First-principles data

Calculations on TaKSe2 (space group P63/mmc) with r²SCAN+rVV10 yield a volume per atom of 22.2 Å³/atom.

With DFT-PBEsol, we obtain for RbKHf6Ti9C12O6 (space group P312) a volume per atom of 12.0 Å³/atom.

Calculations on Sc5O3N3 (space group Cmcm) with DFT-r2SCAN yield a volume per atom of 11.3 Å³/atom.

Calculations on Ag5In5Sn2(SO4)12 (space group P2/m) with DFT-HSE06 yield a volume per atom of 14.5 Å³/atom.

With r²SCAN+rVV10, we obtain for HgRbI3 (space group P21/c) a volume per atom of 42.6 Å³/atom.

With DFT-PBEsol, we obtain for Co27Mn26Lu (space group Pm-3m) a volume per atom of 11.3 Å³/atom.

With DFT-r2SCAN, we obtain for GaCu4La (space group Cmmm) a volume per atom of 16.1 Å³/atom.

With DFT-r2SCAN, we obtain for Sr3Li2GeSe2 (space group P-3m1) a volume per atom of 26.4 Å³/atom.

Calculations on AgZnAuSiS4 (space group I-4) with r²SCAN+rVV10 yield a volume per atom of 20.3 Å³/atom.

Calculations on RbB4CN3 (space group Cmcm) with DFT-r2SCAN yield a volume per atom of 14.3 Å³/atom.

Calculations on Mg3BeGa5 (space group P-62m) with DFT-r2SCAN yield a volume per atom of 17.0 Å³/atom.

With DFT-HSE06, we obtain for MgSn(BO3)2 (space group R-3) a volume per atom of 9.6 Å³/atom. Experiment gives it a volume of 9.55 Å³/atom (diffraction).